Simulation summary

| formula | symmetry | case | theory | remark | volume per atom [Å³/atom] | experiment |
|---|---|---|---|---|---|---|
| MnNiGeO4 | Imma, #74 | - | PBE+U | - | 11.2 | - |
| Ti2NbVO8 | Cmm2, #35 | 12 GPa | MACE-MPA-0 (machine-learned potential) | - | 10.6 | - |
| ordered Sn0.5Si0.5O2 | P-3m1, #164 | - | PBE | - | 22.4 | - |
| ordered Hf0.5Zr0.5O2 | Pmmn, #59 | - | MACE-MPA-0 (machine-learned potential) | - | 11.5 | - |
| Fe8Co7Ni | P4/mmm, #123 | 3 GPa | MACE-MPA-0 (machine-learned potential) | - | 11.5 | - |
| YAl4N5 | R-3m, #166 | - | PBEsol | - | 9.5 | - |
| Ge2ZrSnO6 | R3m, #160 | (10-10) biaxial strain, ε = +2% | MACE-MPA-0 (machine-learned potential) | - | 15.0 | - |
| Rb2P3 | Fmmm, #69 | - | PET-OMat-S (machine-learned potential) | - | 33.5 | volume 31.77 Å³/atom (diffraction) |
| Ir2PtNiSi4 | Pm, #6 | - | PBE | - | 14.3 | - |
| EuTiO3 | Pm-3m | +1% uniaxial strain along [110] | PBE | - | 12.2 | unstrained EuTiO3 (Pm-3m): volume 11.91 Å³/atom (diffraction) |
| HfTiNbN3 | I4mm | - | PBE | - | 10.8 | - |
| Co3GeSi2 | Cmmm | +1% biaxial strain in the (010) plane | PET-OMat-S (machine-learned potential) | - | 11.5 | - |
| 2H beta-gallium selenide | - | (0001) biaxial strain, ε = +1.6% | vdW-DF-cx | - | 25.4 | unstrained GaSe (P63/mmc): volume 24.13 Å³/atom (diffraction) |
| aluminum tantalate | Cmc2_1, #36 | - | PET-OMat-S (machine-learned potential) | - | 12.2 | AlTaO4 (C2/m): volume 11.73 Å³/atom (diffraction) |
| Hf2CN | Pmmn | -1.6% biaxial strain in the (100) plane | optB88-vdW | - | 11.8 | - |
| ordered GeS0.25Se0.25Te0.5 | Pm, #6 | - | rev-vdW-DF2 | - | 25.2 | - |
| Hf4Co7Ge6 | Im-3m | at 7.5 GPa | PBEsol | - | 13.2 | - |
| HfZrGe2O8 | I-4 | -0.5% uniaxial strain along [110] | PBE | - | 10.6 | - |
| Na2MnInF7 | Ima2, #46 | - | PBE+U | - | 15.0 | - |
| ZrFeH2 | Cmmm | - | MACE-MPA-0 (machine-learned potential) | - | 9.0 | - |
| In5GaN6 | Cm | - | PBE | - | 15.3 | - |
| PbSn | P3m1, #156 | - | MACE-MPA-0 (machine-learned potential) | doubtful: it relaxed to a cell whose proportions differ from the given one's by over 8% | 34.4 | - |
| calcium nitride hydride | P-3m1, #164 | -1% uniaxial strain parallel to [0001] | PET-OMat-S+D3(BJ) (machine-learned potential) | - | 15.5 | unstrained Ca2NH (Fd-3m): volume 16.28 Å³/atom (293 K, diffraction) |
| CsPbIF2 | P4/mmm | - | AM05 | - | 32.5 | - |
| Ir7Ni | C2/m, #12 | (100) biaxial strain, ε = +1.2% | PBEsol | - | 13.9 | - |
| LiLaCdP2 | Pmmm | at 5 GPa | SevenNet-0 (machine-learned potential) | - | 19.2 | - |
| silica | P6_222, #180 | - | optB88-vdW | - | 14.0 | volume 13.23 Å³/atom (diffraction) |
| ordered Hf0.5Zr1.5RuN3 | P-3m1, #164 | - | PBEsol | - | 11.5 | - |
| CdMnS2 | P3m1 | - | PBEsol | not the ground state | 22.9 | - |
| ZnF2 | Pbcn | - | SevenNet-0 (machine-learned potential) | - | 12.0 | ZnF2 (P42/mnm): volume 11.56 Å³/atom (293 K, diffraction) |
| Rb2InCuCl6 | Fm-3m, #225 | (001) biaxial strain, ε = +2.4% | PBEsol | - | 25.6 | - |
| YSc2GaN4 | Cm, #8 | - | PET-MAD-S 1.6 (machine-learned potential) | - | 11.7 | - |